Formula, Space group, System, Method, Remark, Result, experiment
Ta2MoRu3Si3, Amm2, -, PBEsol, -, atomic volume 14.2 A^3/atom, -
VAuZn2, P4/mmm, -, PET-OMat-S (machine-learned potential), -, VRH shear modulus G 40.02 GPa; modulus of elasticity (Hill average) 108.5 GPa; c11 215.8 GPa; c12 61.83 GPa; c13 105.5 GPa; c33 148.1 GPa, -
B11 TiAg, P4/nmm, +0.75% uniaxial strain along [100], LDA, -, "DOS near EF (about ±0.2 eV) 0.424 states/eV per atom; average electron speed at the Fermi level 4.294 10⁵ m/s; energy relative to the unstrained structure 0.277 meV per atom; σ (uniaxial, tension positive) 1.071 GPa", -
EuPbTe2, "R-3m, no. 166", +1.6% uniaxial strain along [0001], PBE, -, calculated bandgap energy 0.16 eV, -
Zn2SSe, "Cm, no. 8", -, PBEsol, -, B0 72 GPa, -
MgAg2SiS4, I-4, +3% biaxial strain in the (001) plane, PBEsol, -, lattice parameter a 5.774 Å; c 10.24 Å; crystallographic density Dx 3.854 g/cm³; mean nearest-neighbour distance 2.283 Å; minimum first-shell coordination distance d_min of Mg 2.447 Å; maximum first-shell bond length around magnesium 2.447 Å, -
Na2CaNI, "P4/mmm, no. 123", -, PBE+D2, -, heat of formation -0.87 eV atom⁻¹, -
MgCd2Se2Te, P3m1, -, PBE, without LO-TO splitting, ω_max(Γ) 289 cm-1, -
TiTa2Nb3N6, "Cm, no. 8", +2.25% shear strain between [001] and [010], PBEsol, -, DOS near EF (about ±0.4 eV) 0.356 states/eV per atom; energy relative to the unstrained structure 2.811 meV per atom; shear stress τ 3.875 GPa, -
HfZr2GeO8, "P2/m, no. 10", -, rSCAN, doubtful, orientationally averaged effective hole mass (harmonic average) 0.931 mₑ, -
hieratite (K2SiF6), -, -, r2SCAN, -, crystallographic density Dx 2.820 g/cm³; mean nearest-neighbour distance 1.954 Å; lattice parameter a 8.036 Å; average K-site bond length (12 nearest neighbors) 2.858 Å, "density = 2.67 g/cm³ (hieratite, cubic, specific gravity of mineral), a = 8.046 Å (diffraction)"
CaTiO3, "P4mm, no. 99", -, LDA, doubtful, orientationally averaged effective hole mass (harmonic average) 1.484 mₑ, -
La2Si2O7, "Fd-3m, no. 227", -, PBE, -, VRH shear modulus G 91.07 GPa; modulus of elasticity (Hill average) 235.8 GPa; c11 297.8 GPa; c12 137.8 GPa; c44 99.31 GPa, -
Ta2WMoS8, "Cm, no. 8", -, LDA, -, heat of formation -1.31 eV atom⁻¹, -
2H-LiNbS2, -, -3.6% uniaxial strain along [11-20], PBEsol, -, lattice parameter a 3.320 Å; c 12.97 Å; crystallographic density Dx 4.503 g/cm³; mean nearest-neighbour distance 2.471 Å; minimum first-shell coordination distance d_min of S 2.457 Å; maximum first-shell bond length around sulfur 2.540 Å, "unstrained LiNbS2 (P63/mmc): a = 3.331, c = 12.9 Å"
Pt3PdSi4, "Pm, no. 6", -1% biaxial strain in the (010) plane, PBEsol, -, lattice parameter a 5.519 Å; cell length b 3.613 Å; c 5.898 Å; crystallographic density Dx 11.35 g/cm³; mean nearest-neighbour distance 2.418 Å; minimum first-shell coordination distance d_min of Pd 2.418 Å, -
Ir2Co3Al5, "P-6m2, no. 187", -, PET-OMat-S (machine-learned potential), -, heat of formation -0.01 eV atom⁻¹, -
NiGe, "P213, no. 198", -, PBE, -, atomic volume 13.3 A^3/atom, NiGe (Pnma): volume = 13.40 Å³/atom (diffraction)
wurtzite AlSb, -, -, PET-OMat-S (machine-learned potential), -, heat of formation -0.14 eV atom⁻¹, "AlSb (cubic, F-43m): formation enthalpy = -50.2 kJ/mol (298 K)"
NbTi3Si2Ge2, "Pmmm, no. 47", -1% uniaxial strain along [001], r2SCAN, -, "DOS near EF (about ±0.2 eV) 0.534 states/eV per atom; energy relative to the unstrained structure 0.649 meV per atom; σ (uniaxial, tension positive) -1.455 GPa", -
LiCH3S3, Pna21, -, HSE06@PBE, -, calculated bandgap energy 3.63 eV, -
MgZn3S4, Pmm2, +3% biaxial strain in the (001) plane, HSE06@PBE, -, calculated bandgap energy 3.13 eV, "Zn0.75Mg0.25S (alloy, P63mc): band gap = 3.95 eV (film, 300 K, optical transmission)"
CaMgPt6O8, "Pm-3, no. 200", +3% biaxial strain in the (110) plane, PBE, -, crystallographic density Dx 11.25 g/cm³; mean nearest-neighbour distance 2.106 Å; minimum first-shell coordination distance d_min of Ca 2.531 Å; maximum first-shell bond length around calcium 2.730 Å; lattice strain perpendicular to the (110) planes -3.865 %, -
Ti2PbSi, "Pmn21, no. 31", -, PBE, -, heat of formation -0.15 eV atom⁻¹, -
Ta2NbN3, "P-6, no. 174", -, r2SCAN, doubtful, DOS near EF (about ±0.2 eV) 0.096 states/eV per atom, -
Ba2TiSnO6, "Amm2, no. 38", -, PBE, -, atomic volume 14.2 A^3/atom, -
TiRu3Al2, "P-3m1, no. 164", -, r2SCAN, -, DOS near EF (about ±0.2 eV) 0.567 states/eV per atom, -
ScLuAl2O6, "P-3m1, no. 164", -, PBE, -, lattice parameter a 3.316 Å; c 11.57 Å; crystallographic density Dx 5.574 g/cm³; mean nearest-neighbour distance 1.935 Å, -
InN, P-6m2, -, PBEsol, -, atomic volume 13.0 A^3/atom, InN (P63mc): volume = 15.39 Å³/atom (diffraction)
Ruddlesden-Popper Sr2TiO4, -, -, GW (G₀W₀@PBEsol), -, calculated minimum direct band gap 4.127 eV, -
YTiGe, "P4/nmm, no. 129", -2.4% biaxial strain in the (001) plane, PBEsol, -, DOS near EF (about ±0.2 eV) 1.089 states/eV per atom; energy relative to the unstrained structure 16.05 meV per atom; mean biaxial stress (tension positive) -4.970 GPa, -
HfTiO4, "P-4m2, no. 115", -, PBEsol, -, atomic volume 10.2 A^3/atom, -